Measurements on MgWO4 (P2/c) find a formation enthalpy of -345.2 kcal/mol (298 K). Calculations on wolframite-type magnesium tungstate in #13 with rev-vdW-DF2 yield a ΔHf of -2.60 eV/atom. Calculations on fluorite-type niobium dihydride with r2SCAN+rVV10 yield a ΔHf of -0.29 eV/atom. Calculations on Nb2MoB6 in P6/mmm with DFT (r2SCAN) yield a ΔHf of -0.60 eV/atom. Calculations on icosahedral boron arsenide (B6As) with HSE06+D3 yield a ΔHf of -0.21 eV/atom. Calculations on AlNi3Pu2 in #166 with DFT (r2SCAN) yield a ΔHf of -0.38 eV/atom. With r2SCANh, we obtain for KPbBiF6 in Cmcm a ΔHf of -2.70 eV/atom. Calculations on InPd2Ti2 in #127 with DFT (PBE) yield a ΔHf of -0.50 eV/atom. Calculations on Ca3AuN in Pm-3m with DFT (PBE) yield a ΔHf of -0.75 eV/atom. With DFT (r2SCAN), we obtain for Al3AgPr in #107 a ΔHf of -0.45 eV/atom. Calculations on SnGeO3 in #163 with HSE06+D3 yield a ΔHf of -1.60 eV/atom. Calculations on ZnCs2O2 in #72 with DFT (r2SCAN) yield a ΔHf of -1.40 eV/atom. In experiments on Cs2S (Pnma), the formation enthalpy is -359.8 kJ/mol (298.15 K, National Bureau of Standards evaluated thermochemical table). Calculations on caesium sulfide in #164 with r2SCAN+rVV10 yield a ΔHf of -1.15 eV/atom. As measured, Mg3La (Fm-3m) has a formation enthalpy of -51.7 kJ/mol (DO3). Calculations on D03 Mg3La with DFT (r2SCAN) yield a ΔHf of -0.15 eV/atom. Calculations on Pd8P in #139 with DFT (r2SCAN) yield a ΔHf of -0.08 eV/atom. Calculations on LiBa3Tb8Pd4O20 in P1 with DFT (r2SCAN) yield a ΔHf of -2.85 eV/atom. Calculations on NbHgO3 in #2 with r2SCAN+rVV10 yield a ΔHf of -2.16 eV/atom. Calculations on BiPdSrBa in #216 with r2SCAN+rVV10 yield a ΔHf of -0.72 eV/atom. Calculations on AlRhTm in #62 with DFT (r2SCAN) yield a ΔHf of -1.01 eV/atom. In experiments on SnSe (Pnma), the formation enthalpy is -83.27 kJ/mol, or -0.4315 eV/atom (298 K, Knudsen effusion mass spectrometry). With r2SCAN+rVV10, we obtain for rock-salt tin monoselenide a ΔHf of -0.44 eV/atom. With DFT (r2SCAN), we obtain for Sr4PNI2 in #10 a ΔHf of -1.44 eV/atom. Calculations on PbZrF6 in C2/m with DFT (r2SCAN) yield a ΔHf of -3.53 eV/atom. Calculations on La2Al2O6H in #42 (treated as non-magnetic) with DFT (r2SCAN) yield a ΔHf of -2.96 eV/atom. With DFT (r2SCAN), we obtain for Na6Li2Ti7O18 in C2221 a ΔHf of -2.88 eV/atom. Calculations on Cu2Sr2O5 in #123 with DFT (r2SCAN) yield a ΔHf of -1.74 eV/atom. Calculations on RuLaSb in #129 with DFT (r2SCAN) yield a ΔHf of -0.79 eV/atom. With rev-vdW-DF2, we obtain for MgGeBr4 in #166 a ΔHf of -1.06 eV/atom. When KH2PO4 (I-42d) is measured, the formation enthalpy is -1568.3 kJ/mol (298 K). Calculations on ferroelectric KDP with DFT (r2SCAN) yield a ΔHf of -1.97 eV/atom. Calculations on Mg4Ba3Si4 in #139 with DFT (PBE) yield a ΔHf of -0.38 eV/atom. With DFT (r2SCAN), we obtain for Al4ThSmPr in #44 a ΔHf of -0.46 eV/atom. With rev-vdW-DF2, we obtain for PbFCl-type strontium fluoroiodide a ΔHf of -2.97 eV/atom. With DFT (r2SCAN), we obtain for PtYP in #187 a ΔHf of -1.52 eV/atom. Calculations on Ir3ThSi2 in #74 with DFT (r2SCAN) yield a ΔHf of -1.02 eV/atom.